First-principles data

[PET-OMAD-S (machine-learned potential)] tetragonal Au8Al (I4/mmm): bulk modulus = 160 GPa
[rVV10] monoclinic TaWMo3S10 (Cm), two-dimensional crystal, 1 layer: cleavage energy = 0.49 J/m²
[optB88-vdW] L12 TaCo3(311) slab (Pm-3m), 4.3 Å film: theoretical band gap = 0.00 eV
[r2SCAN+D3(BJ)] hcp Ag (P63/mmc): volume = 16.9 Å³ per atom [lab value: volume = 17.81 Å³/atom (diffraction)]